Calculated properties

With PBE+U, we obtain for Rb2NaGdF6 [I4/m] a formation energy from the elements of -3.6 eV per atom.

In the lab, Ga2O3 (beta (monoclinic), C2/m) shows a highest zone-centre phonon of 766.2 cm⁻¹ (single crystal, Raman spectroscopy). Calculations on gallium sesquioxide [R3m] with PET-OMat-S+D3(BJ) (machine-learned potential) (remark: without LO-TO splitting) yield a maximum zone-center phonon frequency (no LO-TO splitting) of 682 cm^-1.

With Stillinger-Weber (force field), we obtain for HgTe [F-43m] (+0.8% uniaxial strain along [110]) an elastic strain energy of 0.272 meV/atom and a uniaxial stress (+ tensile, − compressive) of 0.322 GPa.

Calculations on lithium hexafluoroaurate [R-3] (ε_biax = -1.6% in the (0001) plane) with SevenNet-0 (machine-learned potential) yield an elastic strain energy of 0.607 meV/atom and an average in-plane normal stress (+ tensile, − compressive) of -0.482 GPa.

Calculations on Si2GeC [Cm] (external pressure of 16 GPa) with PBE yield a volume of 14 Å3/atom.

Calculations on MnFeCo2 [P4/mmm] with PET-OMat-S (machine-learned potential) yield a formation energy from the elements of -0.1 eV per atom.

Calculations on W4Ti [R-3m] with EAM (force field) yield an elastic constant C44 of 117.4 GPa.

Calculations on an atomically thin sheet of HfZrSn2Se8 (ε_biax = +3% in plane) with PBEsol yield an average distance from each atom to its closest neighbor of 2.698 Å, a height difference Δz between the highest and lowest atoms of 3.091 Å, a minimum first-shell distance around Se of 2.677 Å and a longest Se–neighbour distance in the first coordination sphere of 2.815 Å.